Simulation summary

Task: estimate the rSCAN result for tantalum nitride (space group P63mc, hexagonal) (remark: doubtful).
Answer: average Fermi velocity 2.876 10⁵ m/s

Q: What does GGA-PBEsol give for TaWGe2Si2 (space group C2, monoclinic)?
A: The density of states N(E) averaged over approximately EF ± 0.2 eV is 0.419 states/eV per atom.

Q: What does GGA-PBE give for CdZnTe2 (space group R3m, rhombohedral) (uniaxially strained by +2% along [11-20])?
A: The average volume per atom is 33.1 Å³ per atom.

Task: estimate the HSE06 result for CdMnS2 (space group Cm, monoclinic) (uniaxially strained by -2.4% along [010]).
Answer: total magnetic moment per atom 0.00 μB per atom

Q: What does MACE-MPA-0+D3(BJ) (machine-learned potential) give for Sn4S5Se3 (space group Pm) (Pm order with 46% unlike pairs)?
A: The relative energy vs. the Pm ordering with 50% heteroatomic pairs is -0.408 meV per atom.

Task: estimate the GGA-PBE result for Mn6AlSi (space group Pm-3) (on the lattice of Mo6AlSi).
Answer: average nearest-neighbor distance ⟨dNN⟩ 2.531 angstrom and mean distance between the manganese site and the 14 closest atoms 2.870 angstrom

Task: estimate the HSE06 result for a sheet of WMoS4.
Answer: electron affinity χ 4.01 eV

Q: What does r²SCAN give for YTaAg3Ga3 (space group P-4m2) (+1% biaxial strain in the (110) plane)?
A: The lattice strain perpendicular to the (110) planes is -0.932 %.

Q: What does PET-MAD-S 1.6 (machine-learned potential) give for HfZrAs2P2 (space group Pm)?
A: The lowest optical phonon frequency at Γ (imaginary shown as negative) is 83.28 cm-1.

Q: What does LAK give for CaF2-type nickel disilicide (uniaxially strained by +1.2% along [001])?
A: The average volume per atom is 13.3 Å³ per atom.
Experimentally, unstrained NiSi2 (Fm-3m) has a volume of 13.17 Å³/atom (diffraction).

Task: estimate the WC result for PtPd4CoSi3 (space group Pm, monoclinic) (+2.25% shear, axes [001] and [010]).
Answer: density of states N(E) averaged over approximately EF ± 0.2 eV 0.458 states/eV per atom, spin polarization near the Fermi level -41.60 % and max. atomic spin moment ms 0.883 μB

Task: estimate the r²SCAN result for Mo3IrCuAl3 (space group P3m1, trigonal).
Answer: calculated E_gap 0.00 eV

Task: estimate the GGA-PBE result for ScLaAl2O6 (space group P-3m1, trigonal) (remark: without LO-TO splitting).
Answer: highest-frequency Γ mode without LO–TO splitting 821 cm-1

Q: What does GGA-PBE give for Nb2Ti2CN3 (space group Cmmm, orthorhombic) (uniaxially strained by -0.75% along [001])?
A: The average volume per atom is 10.4 Å³ per atom.

Q: What does LDA give for SbVSe4 (space group P-6m2, hexagonal)?
A: The calculated E_gap is 0.00 eV.

Task: estimate the LDA result for Re2Se3Te (space group P3m1, trigonal).
Answer: N(EF) 0.826 states/eV per atom and max. atomic spin moment ms 0.000 μB

Q: What does r²SCAN give for a two-dimensional (2D) nanosheet of SrZrTe6 (remark: doubtful)?
A: The vacuum work function is 4.32 eV.

Task: estimate the GGA-PBE result for rock-salt niobium carbide (space group Fm-3m, cubic).
Answer: mass density 7.736 g/cm3, average nearest-neighbor distance ⟨dNN⟩ 2.241 angstrom, a-axis length 4.483 angstrom and mean distance between the carbon site and the 6 closest atoms 2.241 angstrom
In the lab, NbC (Fm-3m) shows a density of 7.8 g/cm³ (298 K) and a = 4.47 Å (fcc, 298 K).

Q: What does PET-MAD-S 1.6 (machine-learned potential) give for Sb (space group Im-3m)?
A: The compression modulus is 57 GPa.
In experiments on Sb (R-3m), the bulk modulus is 38.3 GPa (298 K).

Q: What does LDA give for ScYGaN3 (space group Cm, monoclinic)?
A: The hole effective mass mh* harmonically averaged over directions is 0.479 m₀.

Task: estimate the PET-MAD-S 1.6 (machine-learned potential) result for W2GeSi (space group P-6m2).
Answer: compression modulus 218 GPa

Task: estimate the PET-OMat-S (machine-learned potential) result for ScAlN2 (space group R3m, rhombohedral).
Answer: ΔEf -1.44 eV atom⁻¹

Task: estimate the MACE-MPA-0 (machine-learned potential) result for Ge4N4OS (space group Cm, monoclinic) (biaxial ε∥ = -1%, (001) plane).
Answer: strain energy 1.734 meV per atom and half-trace of the in-plane stress tensor (compression negative) -1.923 GPa

Q: What does GGA-PBEsol give for yttrium niobate (space group I-4m2, tetragonal) (biaxial ε∥ = -1.2%, (100) plane)?
A: The c is 10.81 angstrom, the mass density is 4.757 g/cm3, the average nearest-neighbor distance ⟨dNN⟩ is 1.997 angstrom, the minimum distance from Y to its nearest neighbors is 2.122 angstrom, the maximum distance from Y to its first-shell neighbors is 2.139 angstrom and the lattice strain perpendicular to the (100) planes is 0.827 %.
In the lab, unstrained YNbO4 (C2/c) shows a density of 5.52 g/cm³.

Task: estimate the HSE06@PBE result for beta-silicon nitride (space group P63/m, hexagonal) (biaxial ε∥ = -2%, (10-10) plane).
Answer: calculated lowest direct bandgap 6.238 eV
Measurements on unstrained Si3N4 (γ, spinel, Fd-3m) find a band gap of 5.05 eV.

Task: estimate the LDA result for WMoIrAg (space group Pmm2) (+1.6% uniaxial strain along [100]).
Answer: average volume per atom 15.0 Å³ per atom

Task: estimate the SevenNet-l3i5 (machine-learned potential) result for Cd2SSe (space group P3m1, trigonal) (biaxial ε∥ = +2.25%, (0001) plane).
Answer: strain energy 6.919 meV per atom and half-trace of the in-plane stress tensor (compression negative) 1.730 GPa

Q: What does r²SCAN give for MoCo (space group Pm-3m) (remark: not the ground state)?
A: The total magnetic moment per atom is 1.27 μB per atom.

Task: estimate the HSE06 result for MnV2RuO6 (space group R3) (remark: doubtful).
Answer: total magnetic moment per atom 0.70 μB per atom

Q: What does r²SCAN give for In2GaP3 (space group I-4m2, tetragonal)?
A: The average volume per atom is 23.8 Å³ per atom.

Q: What does r²SCAN+rVV10 give for 6H-cadmium iodide (space group P3m1, trigonal)?
A: The average volume per atom is 35.9 Å³ per atom.
In experiments on CdI2 (R-3m), the volume is 35.47 Å³/atom (diffraction).

Task: estimate the GGA-PBE result for GeSiO4 (space group C2, monoclinic).
Answer: calculated lowest direct bandgap 4.416 eV